Calculated properties

formula  symmetry  case  measured  method  remark  result
TiO2  P6222  -  TiO2 (P42/mnm): volume = 10.41 Å³/atom (diffraction)  PET-MAD-S 1.6 (machine-learned potential)  -  volume 19.8 Å^3/atom
Cd2HgS3  I-4m2  +2% biaxial (001) strain at constant perpendicular cell length  -  Stillinger-Weber (force field)  -  lowest q = 0 optical phonon frequency ν_opt (minus sign if imaginary) 80.62 cm-1
Ga3NAs2  I-4m2  -  -  r²SCAN  -  Voigt–Reuss–Hill shear modulus 52.73 GPa; aggregate Young's modulus Y (VRH) 133.1 GPa; single-crystal elastic constant C11 182.5 GPa; single-crystal elastic constant C12 39.01 GPa; single-crystal elastic constant C13 66.81 GPa; single-crystal elastic constant C33 132.9 GPa
CsRb2V3O6  P1  -  -  PBE+U  -  net magnetization 0.00 μB per atom
Ni7Ru  Fm-3m  -  -  MACE-MPA-0 (machine-learned potential)  without LO-TO splitting  highest optical phonon frequency at Γ 256 cm-1
ZrS2  Fm-3m  -  -  GGA-PBEsol  -  volume 19.7 Å^3/atom
RuCoSi4  P4/mmm  -  -  BLYP  -  N(E) within ~0.2 eV of EF 0.421 states/eV per atom
BaSrNbZrO6  Pmmm  -  -  r²SCAN  -  E_f -3.31 eV/atom
L12 TiPt3  Pm-3m  (110) in-plane biaxial strain of +0.5%  -  PET-OMat-S (machine-learned potential)  -  strain energy per atom 0.982 meV per atom; half-trace of the in-plane stress tensor (compression negative) 2.042 GPa
Fe2PtMn9  P4/mmm  uniaxial [100] strain of +1.5%  -  DFT-LDA  -  unit-cell edge length c 10.26 Å; calculated density 10.60 g cm⁻³; average nearest-neighbor distance ⟨dNN⟩ 2.399 Å; smallest first-neighbour distance of iron 2.368 Å; largest Fe–ligand distance in the first coordination shell 2.473 Å; average Poisson strain -0.493 %
Ni2In-type CaH2  P63/mmc  -  CaH2 (Pnma): volume = 11.98 Å³/atom (diffraction)  GGA-PBEsol  -  volume 10.7 Å^3/atom
AuAg3In  R3m  (0001) in-plane biaxial strain of -0.75%  -  SevenNet-l3i5 (machine-learned potential)  -  strain energy per atom 0.566 meV per atom; half-trace of the in-plane stress tensor (compression negative) -0.630 GPa
BaHfSb2S2  P4mm  -  -  PET-MAD-S 1.6 (machine-learned potential)  without LO-TO splitting  highest optical phonon frequency at Γ 291 cm-1
Ti2Ru4RhAl3  P4mm  (110) in-plane biaxial strain of -2.25%  -  PET-OMAD-S (machine-learned potential)  -  strain energy per atom 17.84 meV per atom; half-trace of the in-plane stress tensor (compression negative) -9.909 GPa
WReO6  P4/mmm  P = 10 GPa  -  GGA-PBE  -  N(E) within ~0.2 eV of EF 0.160 states/eV per atom
Pd3Ge2  P-6m2  -  -  r²SCAN  -  calculated bandgap energy 0.00 eV
Pb2SnTiO6  P4/mmm  -  -  DFT-LDA  doubtful  reciprocal of the direction-averaged inverse hole effective mass 1.520 m0
YScInN3  P3m1  -  -  PET-OMat-S (machine-learned potential)  -  Voigt–Reuss–Hill shear modulus 91.88 GPa; aggregate Young's modulus Y (VRH) 231.8 GPa; single-crystal elastic constant C11 316.1 GPa; single-crystal elastic constant C12 99.19 GPa; single-crystal elastic constant C13 80.98 GPa; single-crystal elastic constant C33 306.1 GPa
Y3LuO6  R3  +3.6% biaxial (0001) strain at constant perpendicular cell length  -  GGA-PBE  -  average nearest-neighbor distance ⟨dNN⟩ 2.295 Å; smallest first-neighbour distance of yttrium 2.301 Å; largest Y–ligand distance in the first coordination shell 2.401 Å
Mo2N  I41/amd  -  volume = 11.76 Å³/atom (diffraction)  GGA-PBEsol  -  volume 11.8 Å^3/atom
Sr3HfZr2O9  P4/mmm  uniaxial [001] strain of +2%  -  revTPSS  -  volume 14.4 Å^3/atom
MgNb2O6  P42/mnm  -  MgNb2O6 (Pbcn): formation enthalpy = -2576 kJ/mol (powder, DSC heat of reaction of MgO with Nb2O5)  GGA-PBE  doubtful: it includes the strain energy of another functional's geometry  E_f -2.62 eV/atom
ordered Rb0.5K0.5Au  Fm-3m  P = 4 GPa  -  GGA-PBEsol  -  lowest q = 0 optical phonon frequency ν_opt (minus sign if imaginary) 46.89 cm-1
Ta2O5  Cmmm  +3% uniaxial strain along [001], other dimensions held  Ta2O5 (phase not stated): band gap = 4.0 eV (n-type)  DFT-LDA  -  calculated bandgap energy 1.91 eV
PtNiSi2  P4mm  -  -  r²SCAN  -  cell length a 3.288 Å; unit-cell edge length c 4.833 Å; calculated density 9.851 g cm⁻³; average nearest-neighbor distance ⟨dNN⟩ 2.346 Å; smallest first-neighbour distance of nickel 2.295 Å; largest Ni–ligand distance in the first coordination shell 2.831 Å
ordered Ga0.5Al0.5As  P-4m2  (001) in-plane biaxial strain of -3%  -  HSE06@PBE  -  calculated smallest direct gap 2.115 eV
MoReS2Se2  -  sheet  -  DFT-LDA  -  N(E) within ~0.2 eV of EF 0.474 states/eV per atom
MgZn2O3  Cm  +2% biaxial (010) strain at constant perpendicular cell length  -  MACE-MPA-0+D3(BJ) (machine-learned potential)  -  strain energy per atom 8.476 meV per atom; half-trace of the in-plane stress tensor (compression negative) 5.387 GPa
Mg2CdCo3O6  P3m1  -  -  optB88-vdW  -  N(E) within ~0.4 eV of EF 0.710 states/eV per atom; spin polarization near the Fermi level -88.32 %; highest spin magnetic moment among all atomic sites 2.589 μB
Ba2PdH6  Cmce  -  -  PET-MAD-S 1.6 (machine-learned potential)  -  E_f -0.56 eV/atom
Ru3RhCo2Al6  Cm  -2.4% biaxial strain in the (001) plane  -  PET-OMat-S (machine-learned potential)  -  volume 12.5 Å^3/atom
LiGaSe2  R3m  -  -  GGA-PBE  -  lowest q = 0 optical phonon frequency ν_opt (minus sign if imaginary) 52.91 cm-1